DFT results

[HSEsol] Cs-I: net moment = 0.0 μB per atom
[LDA] tetragonal EuVO4 (I41/amd): net moment = 1.0 μB per atom
[PBE+D3] gadolinium iron oxide GdFeO3 (Pnma) (remark: in its own antiferromagnetic order): net moment = 0.0 μB per atom [lab value: saturation moment per atom = 0.0098 μB (orthoferrite, in a saturating field, weak ferromagnetic moment of canted antiferromagnet)]
[BLYP] Eu2O2(SO4) (C2/c): net moment = 1.3 μB per atom
[PBE0] Heusler Mn2VAl: net moment = 1.2 μB per atom [lab value: saturation moment per atom = 0.455 μB (L2_1)]
[PBE0] cobalt titanium silicide Co2TiSi (Fm-3m): net moment = 0.5 μB per atom [lab value: saturation moment per atom = 0.49 μB (L2_1)]
[GGA-PBE] CePt intermetallic (Cmcm): net moment = 0.3 μB per atom
[HSE] hexagonal Sc3In (P63/mmc): net moment = 0.5 μB per atom [lab value: saturation moment per atom = 0.03 μB]
[GGA-PBE] europium boride EuB6 (Pm-3m): net moment = 1.0 μB per atom [lab value: net moment = 1 μB/atom]
[revTPSS] monoclinic WO2 (P21/c): net moment = 0.0 μB per atom
[vdW-DF2] L12 TaRh3 (Pm-3m): net moment = 0.0 μB per atom
[LAK] cementite (Fe3C): net moment = 2.0 μB per atom [lab value: saturation moment per atom = 1.2 μB (cementite, 291 K, average per Fe atom at 18 C)]
[SCAN] C14 YOs2: net moment = 0.0 μB per atom
[revPBE] corundum-type V2O3 (R-3c) (remark: in its own antiferromagnetic order): net moment = 0.0 μB per atom
[r2SCAN0] rutile NiF2 (P42/mnm) (remark: in its own antiferromagnetic order): net moment = 0.0 μB per atom
[vdW-DF-cx] corundum-type Ti2O3: net moment = 0.0 μB per atom